{"formula": "copper palladium arsenide CuPdAs", "sg": "P4/nmm", "xc": "PET-MAD-S 1.6 (machine-learned potential)", "formation energy per atom [eV atom⁻¹]": -0.16}
{"formula": "rubidium lithium tungsten oxide RbLiWO₄", "sg": "I4̄", "xc": "DFT-r2SCAN", "formation energy per atom [eV atom⁻¹]": -2.42}
{"formula": "Au-Sc compound Au₄Sc", "sg": "I4/m", "xc": "r²SCAN+SOC", "formation energy per atom [eV atom⁻¹]": -0.61, "experimental value": "formation enthalpy = -286.5 kJ/mol (high-temperature direct synthesis calorimetry)"}
{"formula": "Pd2Si", "sg": "P-62m", "xc": "r²SCAN+rVV10", "formation energy per atom [eV atom⁻¹]": -0.70, "experimental value": "formation enthalpy = -240 kJ/mol, or -0.828 eV/atom (298 K)"}
{"formula": "Fe-Sn-Pb compound Fe₃Sn₂Pb", "sg": "P6̄m2", "xc": "BEEF-vdW", "formation energy per atom [eV atom⁻¹]": 0.17}
{"formula": "Cd6S2Se3Te", "sg": "P3m1", "xc": "mBEEF", "remark": "doubtful: it includes the strain energy of another functional's geometry", "formation energy per atom [eV atom⁻¹]": -0.67}
{"formula": "Ba2ScSbO6", "sg": "Fm-3m", "xc": "DFT-PBEsol", "formation energy per atom [eV atom⁻¹]": -2.78}
{"formula": "Pb5HgSe3Te3", "sg": "P3m1", "xc": "PET-MAD-S 1.6 (machine-learned potential)", "formation energy per atom [eV atom⁻¹]": -0.50}
{"formula": "NaCu2PSe4", "sg": "I-42m", "xc": "WC", "formation energy per atom [eV atom⁻¹]": -0.32}
{"formula": "B11 TiAu", "sg": "P4/nmm", "xc": "DFT-HSE06", "remark": "doubtful: it includes the strain energy of another functional's geometry", "formation energy per atom [eV atom⁻¹]": -0.43}
{"formula": "titanium aluminum antimonide Ti₆AlSb₂", "sg": "P6̄2m", "xc": "BLYP", "remark": "doubtful: it includes the strain energy of another functional's geometry", "formation energy per atom [eV atom⁻¹]": -0.32}
{"formula": "In₄PNSb₂", "sg": "Amm2", "xc": "DFT-PBEsol", "formation energy per atom [eV atom⁻¹]": 0.12}